First-principles data

1. RbCN in Imm2, compare: mixture: RPBE against the same mixture energy above the competing-phase mixture (RPBE) 0.0 meV atom⁻¹
2. CuSr₂O₂I in R3̄m, no. 166: DFT-r2SCAN magnetic moment per atom 0.00 μB/atom
3. TiNiSb in F-43m: DFT-PBE cell volume per atom 17.6 A^3/atom; vs experimental value: volume 16.92 Å³/atom (diffraction)
4. AuIn2 in Fm-3m, (111) surface: RPBE dissociative adsorption barrier of gas-phase H₂ (RPBE) 1.48 eV, DFT-RPBE transition state energy for dissociative chemisorption of H₂ 1.48 eV, final-state energy EFS for H₂ dissociation (adjacent fragments, RPBE) 1.08 eV
5. BiNa₆H₂Br in P4/mmm, no. 123: r2SCAN+rVV10 crystallographic density Dx 3.23 g/cm3, energy above the convex hull of competing phases 68 meV atom⁻¹, crystal binding energy relative to isolated atoms 2.16 eV per atom
6. LiZnBO3 in Cc: DFT-HSE06 cell volume per atom 10.3 A^3/atom
7. KPdRhF6 in R3: DFT-r2SCAN cell volume per atom 15.1 A^3/atom
8. Ag₂PS₃ in P3̄1m, no. 162: r2SCANh calculated bandgap energy 1.13 eV
9. TaMn₂As₂F₃ in Amm2, no. 38: r2SCAN+rVV10 formation energy per atom -1.48 eV per atom
10. Ir₄KB₄ in P4₂/n, no. 86: DFT-r2SCAN cell volume per atom 12.9 A^3/atom
11. Be₁₁Cu₆Zr₂ in R3̄m, no. 166: DFT-r2SCAN calculated bandgap energy 0.00 eV
12. Cr₄Mn₂Te₇Se in R3m, no. 160: DFT-r2SCAN cell volume per atom 26.6 A^3/atom
13. MnO in P2₁/c, no. 14: r2SCAN+U calculated lowest direct bandgap 1.16 eV
14. Sb2O3 in P42/nmc: DFT-r2SCAN formation energy per atom -1.35 eV per atom; vs experimental value: Sb2O3 (phase not stated): formation enthalpy -164.9 kcal/mol (298 K)
15. La₄CsSb₃SeS in R3m, no. 160: DFT-HSE06 calculated bandgap energy 0.32 eV
16. SiClF₃ in R3m, no. 160: r2SCAN+D4 cell volume per atom 20.0 A^3/atom